Calculated properties

- Y2Ni6AlTl3 in C2/m, +3% biaxial strain parallel to (100): DFT (r2SCAN) lattice constant a 10.04 Å, lattice constant b 8.612 Å, lattice constant c 5.804 Å, density 9.290 g/cm³, mean distance to the nearest neighbour 2.539 Å, shortest distance from Tl to its first shell of neighbours 2.545 Å
- SnGeS2Se2 in Cm, +2% biaxial strain parallel to (100): HSE06+D3 lattice constant a 13.70 Å, lattice constant b 3.685 Å, lattice constant c 6.391 Å, density 4.794 g/cm³, mean distance to the nearest neighbour 2.512 Å, shortest distance from Ge to its first shell of neighbours 2.448 Å
- V2Pt3S4Se6 in P3m1: r2SCAN+D3(BJ) lattice constant a 3.583 Å, lattice constant c 27.00 Å, density 7.130 g/cm³, mean distance to the nearest neighbour 2.455 Å, shortest distance from Pt to its first shell of neighbours 2.404 Å, longest distance from Pt to its first shell of neighbours 2.489 Å
- M'-type lutetium tantalate, -1% biaxial strain parallel to (100): DFT (r2SCAN) lattice constant a 5.098 Å, lattice constant b 5.369 Å, lattice constant c 5.199 Å, density 9.855 g/cm³, mean distance to the nearest neighbour 1.968 Å, shortest distance from Lu to its first shell of neighbours 2.243 Å; vs measured: LuTaO4 (M'-type fergusonite, P2/a, P2/c): a = 5.237, b = 5.424, c = 5.058 Å (ceramic, P2/a setting, powder XRD, on the paper's own axes); unstrained LuTaO4 (phase not stated): density = 9.75 g/cm³
- CaGe2O5 in P-1, pressurized to 3 GPa: hybrid DFT (HSE06) lattice constant a 5.383 Å, lattice constant b 5.513 Å, lattice constant c 6.841 Å, density 4.935 g/cm³, mean distance to the nearest neighbour 1.827 Å, longest distance from Ge to its first shell of neighbours 1.957 Å; vs measured: CaGe2O5 (P-1): c = 6.862 Å (powder X-ray diffraction, on the paper's own axes); CaGe2O5 (phase not stated) at ambient pressure: density = 4.86 g/cm³
- Cs2AgCl in Cmcm: DFT (PBEsol) lattice constant a 4.987 Å, lattice constant b 27.84 Å, lattice constant c 4.878 Å, density 4.013 g/cm³, mean distance to the nearest neighbour 3.246 Å
- Hg3ZnS2Se2 in P3m1, uniaxially strained by -0.5% along [1-100]: DFT (r2SCAN) lattice constant a 4.151 Å, lattice constant c 13.93 Å, density 7.077 g/cm³, mean distance to the nearest neighbour 2.524 Å, shortest distance from Zn to its first shell of neighbours 2.449 Å, longest distance from Zn to its first shell of neighbours 2.482 Å
- Ta5Nb4 in I4/mmm, -1.5% uniaxial strain along [001]: DFT (r2SCAN) lattice constant a 9.968 Å, lattice constant c 3.255 Å, density 13.11 g/cm³, mean distance to the nearest neighbour 2.845 Å, shortest distance from Nb to its first shell of neighbours 2.828 Å, longest distance from Nb to its first shell of neighbours 2.873 Å
- VPtSe2Te2 in Cm, parallel (FM) spin order: rVV10 lattice constant a 13.54 Å, lattice constant b 3.805 Å, lattice constant c 6.332 Å, density 7.550 g/cm³, mean distance to the nearest neighbour 2.555 Å
- Ru6Al5Sn in Cmmm: DFT (r2SCAN) lattice constant a 4.275 Å, lattice constant b 12.82 Å, lattice constant c 6.048 Å, density 8.615 g/cm³, mean distance to the nearest neighbour 2.584 Å
- CoAg in R-3m, at 6 GPa: DFT (PBEsol) lattice constant a 2.643 Å, lattice constant c 13.12 Å, density 10.46 g/cm³, mean distance to the nearest neighbour 2.643 Å, shortest distance from Co to its first shell of neighbours 2.643 Å, longest distance from Co to its first shell of neighbours 2.667 Å
- Ti2Ru7 in Fmmm, +1.5% uniaxial strain along [001]: DFT (r2SCAN) lattice constant a 4.636 Å, lattice constant b 8.972 Å, lattice constant c 12.65 Å, density 10.14 g/cm³, mean distance to the nearest neighbour 2.511 Å, shortest distance from Ti to its first shell of neighbours 2.766 Å
- MgPb4S5 in R-3m: hybrid DFT (HSE06) lattice constant a 4.096 Å, lattice constant c 50.91 Å, density 6.825 g/cm³, mean distance to the nearest neighbour 2.886 Å, shortest distance from Mg to its first shell of neighbours 2.726 Å, longest distance from Mg to its first shell of neighbours 2.726 Å
- RuAl2 in I4/mmm, uniaxially strained by -2% along [110]: DFT (r2SCAN) lattice constant a 3.093 Å, lattice constant c 8.505 Å, density 6.329 g/cm³, mean distance to the nearest neighbour 2.549 Å, shortest distance from Ru to its first shell of neighbours 2.549 Å, longest distance from Ru to its first shell of neighbours 3.093 Å; vs measured: unstrained RuAl2 (Fddd): density = 6.206 g/cm³ (X-ray)
- calcium ferrite-type CaAl2O4, +1.5% biaxial strain parallel to (001): DFT (r2SCAN) lattice constant a 9.048 Å, lattice constant b 2.911 Å, lattice constant c 10.22 Å, density 3.898 g/cm³, mean distance to the nearest neighbour 1.980 Å, shortest distance from O to its first shell of neighbours 1.879 Å; vs measured: CaAl2O4 (Pnma): a = 8.92, b = 2.871, c = 10.316 Å (powder, X-ray diffraction, on the paper's own axes); unstrained CaAl2O4 (orthorhombic): density = 2.98 g/cm³ (single crystal)
- TaHf7N4 in P3m1, -1.6% biaxial strain parallel to (0001): DFT (r2SCAN) lattice constant a 3.150 Å, lattice constant c 20.69 Å, density 13.88 g/cm³, mean distance to the nearest neighbour 2.233 Å, shortest distance from N to its first shell of neighbours 2.195 Å, longest distance from N to its first shell of neighbours 2.258 Å